DFT results

Compound; Space group; System; Theory; Result; experimental value
Ga4PAs3; P-4m2, No. 115; -; r²SCAN+D4; "calculated width of the largest electronic gap close to EF 1.366 eV; calculated ε(lowest unoccupied) − ε(highest occupied) 1.366 eV"; Ga4PAs3 (alloy, F-43m): band gap = 1.72 eV (film, photoluminescence)
intermetallic Fe5Al2; R-3m, No. 166; (0001) face, 11.6-Å-thick slab; GGA-PBEsol; work function Φ 4.11 eV; -